Computed values

We ran DFT (LDA) on a neutral F interstitial defect in cubic NaI (Fm3̄m) (calculated in a cell of 32 atoms) (remark: doubtful) and found that its total spin moment per cell is 0.002 Bohr magnetons and its highest spin moment of any atom is 0.000 Bohr magnetons.
When the (100) surface of LaAgSb2 (P4/nmm) (8.8 Å film) is calculated with DFT (r2SCAN) (remark: doubtful), the WF is 3.81 eV.
When the (111) surface of Cs2TeI6 (Fm-3m) (6.7 Å film) is calculated with DFT (r2SCAN), the E_vac − E_VBM is 6.01 eV.
When a neutral In vacancy in orthorhombic Cu₂InGaO₄ (Pmma) (calculated in a cell of 32 atoms) is calculated with r2SCAN+rVV10, the computed widest band gap in the vicinity of the Fermi level is 0.375 eV and the computed highest occupied to lowest unoccupied eigenvalue gap is 0.000 eV.
We ran hybrid DFT (HSE06) on a 2D slab of Si₃H (H → Cl in the outermost H layer) and found that its computed lowest direct band-gap energy E_dir is 2.364 eV.
When the (110) surface of cubic CdS (F4̄3m) (8.3 Å thick film) is calculated with HSEsol, the electron affinity (EA) is 4.15 eV. In the lab, CdS (P63mc) shows an electron affinity of 4.5 eV (approximate value).
We ran HSE06@PBE on TeO3 (Pnma) and found that its computed band gap Eg is 2.30 eV. In the lab, TeO3 (VF3-type rhombohedral (phase I, beta-TeO3), R-3c) shows a band gap of 3.25 eV (powder).
We ran WC on tetragonal Zr₂Hf₂CN₃ (I4/mmm) and found that its electronic density of states near the Fermi level (within about 0.4 eV) is 0.266 states/eV per atom.